Simulation summary

With PBEsol, we obtain for Nb2V2CN3 [P3m1] an electronic density of states near the Fermi level (within about 0.2 eV) of 0.518 states/eV per atom, a Voigt–Reuss–Hill shear modulus of 213.5 GPa, a Young's modulus (Voigt–Reuss–Hill average) of 525.2 GPa, a single-crystal elastic constant C11 of 538.0 GPa, a single-crystal elastic constant C12 of 202.2 GPa and a single-crystal elastic constant C13 of 163.7 GPa.
Calculations on Mg₂HgZn₃O₆ [P3m1] with AM05 (remark: doubtful: it includes the strain energy of another functional's geometry) yield a formation energy from the elements of -1.54 eV/atom.
Calculations on NbW₂Mo₉ [Immm] (under biaxial strain of -0.75% in the (010) plane) with r2SCAN yield a volume per atom of 15.7 Å^3/atom.
With HISS+SOC, we obtain for Cs₄ZnP₂ [R3̄m] a theoretical smallest valence-to-conduction band gap at the same k-point of 1.990 eV.
With TM, we obtain for La₄Zn₄Ge₂InSn [Imm2] an electronic density of states near the Fermi level (within about 0.4 eV) of 0.716 states/eV per atom.
With PBEsol, we obtain for Zn₃AsCl₃ [Pm] (remark: doubtful) a static k value of 8.8.
With r2SCAN+D3(BJ), we obtain for InS [R3m] a volume per atom of 26.4 Å^3/atom. In the lab, InS (Pnnm) shows a volume of 23.29 Å³/atom (diffraction).
With LDA, we obtain for Ba3FeNb2O9 [P-3m1] (remark: doubtful: it includes the strain energy of another functional's geometry) a formation energy from the elements of -3.05 eV/atom.